Computed values

According to DFT (PBE), orthorhombic LaBCO has a longest center-to-vertex distance in the Cu coordination polyhedron of 2.227 Å.
At the PBE0 level, Ca$_{5}$Ga$_{2}$As$_{6}$ (Pbam) ((100) biaxial strain, ε = -1.2%) shows a theoretical band gap of 1.47 eV.
According to DFT (PBEsol), SrCd$_{2}$F$_{6}$ (P-3m1) (in the SrCa$_{2}$F$_{6}$ lattice) has a single-crystal elastic constant C33 of 122.1 GPa, a single-crystal elastic constant C44 of 39.49 GPa, a ν$_{H}$ of 0.353, a v$_{L}$ (polycrystal) of 4.732 km s⁻¹, a transverse elastic wave velocity in the polycrystal of 2.254 km s⁻¹ and a Debye characteristic temperature from elastic data of 312.1 K.
According to DFT (PBE), divanadium pentoxide (Cmmm) has an average volume per atom of 11.7 Å³ per atom. Experiment gives V2O5 (Pmmn) a volume of 12.65 Å³/atom (diffraction).
According to DFT (PBEsol), a sheet of H2ZnO2 (+0.5% biaxial strain in its plane) has a VBM depth below vacuum of 3.80 eV.
At the DFT (PBE) level, ordered Mg$_{0.75}$Hg$_{0.25}$ (Pm-3m) shows a ν$_{H}$ of 0.311, a v$_{L}$ (polycrystal) of 3.928 km s⁻¹, a transverse elastic wave velocity in the polycrystal of 2.057 km s⁻¹ and a Debye characteristic temperature from elastic data of 248.5 K.
According to DFT (PBE), Hf$_{2}$TiSiO$_{8}$ (Cmm2) (+2% biaxial strain parallel to (100), zero out-of-plane strain) has a theoretical band gap of 2.21 eV.
At the DFT-LDA level, ZrCl4 (P2/c) (-1% uniaxial strain along [100]) (remark: doubtful) shows a directionally averaged hole effective mass (harmonic mean) of 1.748 m₀.
At the DFT (PBE) level, Cu2FeGeS4 (I-42m) (-1.6% uniaxial strain along [001]) (remark: not the ground state) shows an average transverse strain of 0.578 %.
At the DFT (PBEsol) level, Pb$_{3}$ZrTi$_{2}$O$_{9}$ (Pm) (remark: doubtful) shows a directionally averaged hole effective mass (harmonic mean) of 0.516 m₀.
At the DFT (PBE) level, HfSi3C2Ge2 (Cm) (remark: doubtful: it includes the strain energy of another functional's geometry) shows an enthalpy of formation of 0.05 eV/atom.
At the MACE-MPA-0 (machine-learned potential) level, RuPdIrSi$_{6}$ (P3m1) (remark: without LO-TO splitting) shows a highest-frequency Γ mode without LO–TO splitting of 324 cm-1.
At the HSE06 hybrid DFT level, a sheet of PtSe2 shows a VBM depth below vacuum of 6.15 eV.
According to DFT (PBEsol), calcium diiodide (Pnnm) (+0.8% [010] uniaxial strain) has a theoretical smallest valence-to-conduction band gap at the same k-point of 3.316 eV.
According to LAK, delafossite PdCoO$_{2}$ ((0001) biaxial strain, ε = +2%) (remark: doubtful) has a mean density of states in a window of roughly ±0.2 eV centred on E$_{F}$ of 0.151 states/eV per atom.
At the DFT (PBE) level, SnCd$_{6}$SeTe$_{6}$ (Cm) (in the SnGe$_{6}$SeTe$_{6}$ lattice) (remark: doubtful: the result may have an error that comes from the set-up or the analysis) shows an average distance from the Cd site to the atoms in its nearest-neighbour shell of 3.000 Å.
At the DFT-LDA level, Hf$_{4}$Mo$_{3}$C$_{3}$N$_{4}$ (I4mm) (remark: doubtful: it includes the strain energy of another functional's geometry) shows an enthalpy of formation of -0.99 eV/atom.
At the DFT (PBE) level, FeCo$_{3}$ (P4/mmm) shows a unit cell dimension a of 2.509 Å, a lattice parameter c of 7.136 Å, a volumetric mass density of 8.600 g/cm3, an average nearest-neighbor distance ⟨d$_{NN}$⟩ of 2.485 Å, a shortest Fe–neighbor distance in the first coordination shell of 2.509 Å and a longest center-to-vertex distance in the Fe coordination polyhedron of 2.556 Å.
According to r2SCAN meta-GGA, MgSn$_{3}$O$_{4}$ (Pmm2) has a directionally averaged hole effective mass (harmonic mean) of 0.588 m₀.
According to r2SCAN meta-GGA, wurtzite zinc monosulfide (P6$_{3}$mc) (initially wurtzite) (remark: doubtful: it includes the strain energy of another functional's geometry) has an energy relative to the R3m phase of 1.39 meV per atom.
At the rigid-ion Morse (force field) level, MnZrO$_{3}$ (R3c) (remark: not the ground state) shows a single-crystal elastic constant C44 of 117.7 GPa, a maximum zone-centre phonon frequency ω$_{max}$ of the modelled cell of 872.5 cm-1, a ν$_{H}$ of 0.276, a v$_{L}$ (polycrystal) of 7.591 km s⁻¹, a transverse elastic wave velocity in the polycrystal of 4.224 km s⁻¹ and a Debye characteristic temperature from elastic data of 605.7 K.
At the BKS (force field) level, beta-tridymite silicon(IV) oxide ((11-20) biaxial strain, ε = -3%) shows an elastic strain energy of 22.13 meV per atom and a half-trace of the in-plane stress tensor (compression negative) of -6.781 GPa.
At the DFT-LDA level, Sr$_{2}$TiSnO$_{6}$ (P4/mmm) (in the Ba$_{2}$TiSnO$_{6}$ lattice) shows an electron band mass of 0.40 m₀.
According to DFT (PBE), Ti (Im-3m) has a mean density of states in a window of roughly ±0.2 eV centred on E$_{F}$ of 2.316 states/eV per atom and an average Fermi velocity of 2.934 10⁵ m/s.
According to vdW-DF-C09, ScBi$_{2}$AlO$_{6}$ (R3) has a Debye characteristic temperature from elastic data of 390.4 K.
According to HSEsol, a 2D sheet of vanadium(IV) sulfide (in the SnS$_{2}$ lattice) has a net magnetic moment μ of 0.33 μB per atom.
According to PBE+D3(BJ), HfSnPtSe$_{6}$ (P3m1) has an average volume per atom of 23.3 Å³ per atom.
At the r2SCAN meta-GGA level, BeCu$_{2}$ (Fd-3m) shows a mean density of states in a window of roughly ±0.2 eV centred on E$_{F}$ of 0.448 states/eV per atom.
According to r2SCAN meta-GGA, Hf$_{2}$WMo$_{3}$N$_{6}$ (P3m1) has a unit cell dimension a of 2.913 Å, a lattice parameter c of 17.27 Å, a volumetric mass density of 11.94 g/cm3, an average nearest-neighbor distance ⟨d$_{NN}$⟩ of 2.201 Å, a shortest W–neighbor distance in the first coordination shell of 2.190 Å and a longest center-to-vertex distance in the W coordination polyhedron of 2.200 Å.
According to optB88-vdW, Zn$_{6}$SeTe$_{5}$ (P3m1) has a directionally averaged hole effective mass (harmonic mean) of 0.217 m₀.
According to PBE+D3(BJ), InGaS2 (P-6m2) has a minimum optical phonon frequency ω$_{min}$ at the Γ point (imaginary modes negative) of 17.97 cm-1.
According to SevenNet-0 (machine-learned potential), HfZr3O8 (I-42m) has an enthalpy of formation of -3.39 eV/atom.